Simulation summary

compound & symmetry & system & method & remark & calculated smallest direct gap [eV] & expt. \\
\hline
Ga$_5$AlSb$_6$ & P3m1 & - & DD-RSH-CAM & - & 0.802 & - \\
Cd$_2$Ga$_2$O$_5$ & R3m & - & r2SCAN+D3(BJ) & - & 0.455 & - \\
MgCN$_2$ & R$\bar{3}$m & uniaxial strain ∥ [0001]: +1%, transverse dimensions constant & DD-r2SCANH & - & 7.262 & - \\
InGaAl3Sb5 & Imm2 & - & r2SCANh & - & 1.403 & - \\
Sc$_3$AlN$_4$ & Cmmm & - & DFT-LDA & - & 0.148 & - \\
Ba2TiPbO6 & Amm2 & - & DFT (PBEsol) & - & 1.299 & - \\
Cs$_2$OsO$_2$F$_4$ & C2/m & - & hybrid DFT (HSE06) & - & 3.170 & - \\
ZnGeP$_2$ & P$\bar{4}$m2 & +2% isotropic strain within the (001) plane & hybrid DFT (HSE06) & - & 1.011 & unstrained ZnGeP2 (phase not stated): smallest direct gap 2.46 eV (120 K, thermoreflectance) \\
Ga$_2$Al$_2$N$_3$As & Cmm2 & - & r2SCAN0 & doubtful & 1.181 & - \\
KYSSe & R3m & - & hybrid DFT (HSE06) & - & 3.796 & - \\
BrCl & Cmcm & -1% isotropic strain within the (100) plane & HSE06+D3 & - & 3.380 & - \\
Sn$_2$H$_3$Br & Cmcm & - & r2SCANh & - & 1.705 & - \\
Li$_2$YO$_6$I & R$\bar{3}$ & - & hybrid DFT (HSE06) & - & 5.031 & - \\
BAl4As4Sb & I-4m2 & +3% shear strain between [100] and [001] & DD-PBE0 & - & 0.930 & - \\
Ga$_2$Te$_5$ & I4/m & uniaxial strain ∥ [001]: +2.4%, transverse dimensions constant & hybrid DFT (HSE06) & - & 1.709 & Ga2Te5 (I4/m): smallest direct gap 1.36 eV (film, optical absorption corrected for scattering) \\
KAuSe & Cmcm & - & DFT (PBEsol) & - & 2.030 & - \\
CsGaAsH & P3m1 & - & evGW0@r2SCAN & - & 1.995 & - \\
Hf$_3$PtSe$_8$ & P$\bar{3}$m1 & -0.8% isotropic strain within the (0001) plane & MS-B86bl & - & 1.173 & - \\
Ba2AuN & R-3m & - & hybrid DFT (HSE06) & - & 1.278 & - \\
monoclinic BaBiO$_3$ & C2/m & -1% isotropic strain within the (001) plane & hybrid DFT (HSE06) & - & 1.782 & - \\
Au$_2$Al$_2$S$_3$Se & C2 & at the lattice parameters of Ag$_2$Al$_2$S$_3$Se & M06-SX & - & 3.338 & - \\
PbCaS$_2$ & R$\bar{3}$m & - & evGW@r2SCAN & - & 2.849 & - \\
LiZn$_2$InO$_4$ & I$\bar{4}$2m & - & r2SCAN+rVV10 & - & 1.488 & - \\
InGa$_3$Al$_2$P$_6$ & P3m1 & - & DFT (r2SCAN) & - & 1.465 & - \\